DFT results

We ran GGA-PBE on ferberite (ferrous tungstate) (P2/c) and found that its local spin moment on Fe is 3.31 Bohr magnetons. Experiment gives it an ordered moment of 4.75 μB (for Fe, 30 K, neutron powder diffraction).